{"compound": "CrS2", "space_group": "P-3m1", "method": "r2SCAN+rVV10", "largest atomic magnetic moment [μB]": 2.43, "magnetisation μ_0M [T]": 0.48, "unsigned degree of spin polarisation at E_F [%]": 70, "lowest energy among non-FM spin configurations, referenced to FM [meV per magnetic atom]": 45}
{"compound": "Ba2US6", "space_group": "P42/nmc", "method": "r2SCAN", "E_form [eV per atom]": -1.77}
{"compound": "rocksalt BaO", "space_group": "Fm-3m", "method": "HSE06", "calculated direct gap E_g^dir [eV]": 3.32, "calculated band gap in the presence of spin-orbit coupling [eV]": 3.28, "measured": "smallest direct gap 3.98 eV (NaCl type, single crystal, 2 K, direct gap at X point), band gap 4.2 eV (single crystal)"}
{"compound": "Ho2C2Se", "space_group": "C2/c", "method": "r2SCAN", "remark": "4f moments left out", "total magnetic moment per atom [μB per atom]": 0.00}
{"compound": "SbSiTe3", "space_group": "R-3", "method": "HSE06", "calculated direct gap E_g^dir [eV]": 0.92, "calculated band gap in the presence of spin-orbit coupling [eV]": 0.66, "measured": "band gap 0.6 eV (powder, optical absorption edge)"}
{"compound": "Ra5YO6", "space_group": "C2/m", "method": "r2SCAN", "volume per atom [Å3/atom]": 21.3}
{"compound": "NiCrTe2", "space_group": "P21/c", "method": "r2SCAN+rVV10", "calculated density [g/cm³]": 6.85, "ΔE vs. competing phases [meV atom⁻¹]": 74, "atomization energy per atom [eV per atom]": 3.68, "N(E_F) [per eV per atom]": 0.28}
{"compound": "CaNbN2", "space_group": "I41/amd", "method": "r2SCAN", "calculated density [g/cm³]": 5.55, "ΔE vs. competing phases [meV atom⁻¹]": 184, "atomization energy per atom [eV per atom]": 5.73, "N(E_F) [per eV per atom]": 0.36}
{"compound": "Y3Au4Si4", "space_group": "Immm", "method": "r2SCAN", "volume per atom [Å3/atom]": 19.6}
{"compound": "Yb3Al5O12", "space_group": "Ia-3d", "method": "r2SCAN", "remark": "the magnetic order is undecided", "total magnetic moment per atom [μB per atom]": 0.00}
{"compound": "pyrochlore Tb2Zr2O7", "method": "HSE06", "remark": "4f levels left out", "calculated E_g [eV]": 4.43}
{"compound": "TlNd3Te2", "space_group": "Pnma", "method": "HSE06", "remark": "4f levels left out", "calculated E_g [eV]": 0.00}
{"compound": "ordered Mg0.2Zn0.8Te", "space_group": "P3m1", "method": "r2SCAN+rVV10", "calculated density [g/cm³]": 5.27, "ΔE vs. competing phases [meV atom⁻¹]": 17, "atomization energy per atom [eV per atom]": 2.72}
{"compound": "Y5SnTe5", "space_group": "C2/m", "system": "interstitial Se", "method": "r2SCAN+rVV10", "net spin moment change of the simulation cell after inserting one selenium atom [μB]": 0.00}
{"compound": "BaCu2SnSe4", "space_group": "Ama2", "system": "(1 0 0) facet", "method": "r2SCAN", "ionization energy [eV]": 3.75}
{"compound": "Mg4VO5", "space_group": "I4/m", "method": "r2SCAN+U", "largest atomic magnetic moment [μB]": 2.20, "magnetisation μ_0M [T]": 0.00, "lowest energy among non-FM spin configurations, referenced to FM [meV per magnetic atom]": -41}
{"compound": "NiGa2", "space_group": "I4/mmm", "method": "r2SCAN", "volume per atom [Å3/atom]": 14.8}
{"compound": "Zr3Co", "space_group": "Cmcm", "method": "r2SCAN", "largest atomic magnetic moment [μB]": 0.86, "magnetisation μ_0M [T]": 0.00, "unsigned degree of spin polarisation at E_F [%]": 0.00, "lowest energy among non-FM spin configurations, referenced to FM [meV per magnetic atom]": -14}
{"compound": "Ce2Ru3Ir3B4", "space_group": "P2/m", "method": "r2SCAN", "incompressibility [GPa]": 246}
{"compound": "8H-SiC", "method": "a fit to the RPA's screening (on r2SCAN's bands)", "inverse screening length μ [Å⁻¹]": 1.42}
{"compound": "wurtzite-derived Zn3WN4", "method": "DD-r2SCANH with spin-orbit coupling", "calculated E_g [eV]": 4.19, "measured": "band gap 4.0 eV (powder, diffuse reflectance)"}
{"compound": "pyrite-type MgO2", "system": "(1 0 0) facet", "method": "r2SCAN", "γ_surf [J/m^2]": 1.04}
{"compound": "GeTe2", "space_group": "I-42d", "system": "(1 0 1) facet", "method": "r2SCAN+rVV10", "depth of the conduction band minimum below the vacuum level in semilocal DFT [eV]": 4.49, "ionisation energy I at the semilocal level [eV]": 4.89}
{"compound": "La2Ta2O7Cl2", "space_group": "C2/m", "method": "HSE06", "calculated E_g [eV]": 4.54}
{"compound": "K2Na2NbW3O12", "space_group": "Pmm2", "system": "(0 1 0) facet", "method": "r2SCAN", "γ_surf [J/m^2]": 1.00}
{"compound": "K", "space_group": "Im-3m", "system": "(110) surface", "method": "r2SCAN", "vacuum work function [eV]": 2.38, "measured": "work function 2.39 eV (single crystal, (110) face)"}
{"compound": "Ag2P2O7", "space_group": "C2/m", "method": "harmonic phonons (r2SCAN, with PBEsol+U's Born charges)", "r2SCAN frequency of the lowest optical mode at Γ (negative values denote imaginary frequencies) [cm^-1]": 71, "ω_max(Γ) (r2SCAN, no LO-TO splitting) [cm^-1]": 1097, "lowest cell-doubling phonon frequency (r2SCAN, negative if imaginary) [cm^-1]": -53, "r2SCAN imaginary soft-mode frequency (most negative value, 0 if none) [cm^-1]": -53, "maximum phonon wavenumber at the r2SCAN level [cm^-1]": 1146}
{"compound": "Ba2RhGa", "space_group": "R3m", "method": "r2SCAN+rVV10", "incompressibility [GPa]": 20}
{"compound": "Ni6ZnGa8", "space_group": "R-3", "system": "(10-10) facet, no spin", "method": "r2SCAN", "vacuum work function [eV]": 4.79}
{"compound": "LaFeO3 perovskite", "space_group": "Pnma", "method": "r2SCANh", "largest atomic magnetic moment [μB]": 3.92, "magnetisation μ_0M [T]": 0.00, "lowest energy among non-FM spin configurations, referenced to FM [meV per magnetic atom]": -247, "measured": "ordered moment 4 μB (for Fe, 290 K, neutron powder diffraction), saturation magnetisation 0.008294 T (weak ferromagnetism of canted antiferromagnet)"}
{"compound": "Ag2VO2(AsO4)", "space_group": "P-1", "system": "(001) surface", "method": "r2SCAN", "γ_surf [J/m^2]": 0.45}
{"compound": "ZnFe2V3O11", "space_group": "P-1", "method": "r2SCAN+U", "largest atomic magnetic moment [μB]": 3.86, "magnetisation μ_0M [T]": 0.00, "lowest energy among non-FM spin configurations, referenced to FM [meV per magnetic atom]": -6}